| formula | symmetry | system | method | volume per atom [Å³ per atom] | measured |
|---|---|---|---|---|---|
| Zr2FeGe2 (zirconium iron germanide) | C2/m | - | r²SCAN | 17 | - |
| Fe4Al3Si | I4/mmm | - | r²SCAN | 12 | - |
| SrInI3 (strontium indium iodide) | Cmcm | - | r2SCAN+rVV10 | 42 | - |
| Ba2CoSi2O7 | P-421m | - | r2SCANh | 15 | volume = 14.85 Å³/atom (293 K, diffraction) |
| CuPbAs (copper lead arsenide) | P-6m2 | - | r²SCAN | 22 | - |
| W-Ru-In compound WRu3In2 | Cmmm | - | r²SCAN | 16 | - |
| manganocolumbite (manganese niobate) | - | - | r2SCAN+U | 12 | volume = 11.73 Å³/atom (diffraction) |
| ScHfCN | R3m | - | r²SCAN | 12 | - |
| Hf35Ir | P-6m2 | no spin | r²SCAN | 22 | - |
| Ho2Ge2O7 pyrogermanate | - | - | r²SCAN | 13 | - |
| Th-Pt-Sn compound ThPtSn | F-43m | - | HSE06 | 26 | - |
| Pt-Pb-Bi compound PtPbBi | P2/m | - | r²SCAN | 27 | - |
| HfTi2C | Cmmm | - | r²SCAN | 16 | - |
| HfCu2Zn | Fm-3m | - | r²SCAN | 14 | - |
| Ho-Pt-Cu-Pb compound Ho8PtCu8Pb7 | Fmm2 | - | r²SCAN | 22 | - |
| CaTi2SnO6 (calcium titanium tin oxide) | Pmn21 | - | GGA-PBEsol | 12 | - |
| Sc3C (scandium carbide) | R-3m | - | r2SCAN+rVV10 | 20 | - |
| La3TlN (lanthanum thallium nitride) | Pm-3m | - | r2SCAN+rVV10 | 27 | - |
| ordered Hg0.625Cd0.375 | C2/m | - | r2SCAN+rVV10 | 23 | - |
| Ca3Fe12Ti16VO48 | R3 | - | r2SCAN+U | 10 | - |
| AuBe4Cd3Sn8P16 | I-4 | - | r²SCAN | 22 | - |
| GaAlP2 | I-42d | - | r²SCAN | 20 | - |
| La2C2Te | C2/c | - | r2SCAN+rVV10 | 24 | - |
| Pb2IBrF2 | P4mm | - | optB86b-vdW | 24 | - |
| ZrTi2 | P6/mmm | - | r²SCAN | 20 | - |
| ZnN2H4Te | P21 | - | r2SCAN+D4 | 13 | volume = 13.15 Å³/atom (293 K, diffraction) |
| monoclinic indium vanadate | C2/m | - | GGA-PBEsol | 14 | InVO4 (Cmcm): volume = 13.53 Å³/atom (diffraction) |
| Pb8Sn7IrTe16 (lead tin iridium telluride) | Cm | - | r2SCAN+rVV10 | 32 | - |
| TaTe5 | Cmcm | - | r2SCAN+rVV10 | 31 | - |
| AgGaSnTe4 | I-4 | - | r2SCAN+rVV10 | 33 | - |
| Li3Bi5(PO4)6 | R3 | - | HSE06 | 14 | - |
| Hf12Zr4N15F | P-3m1 | no spin | r²SCAN | 12 | - |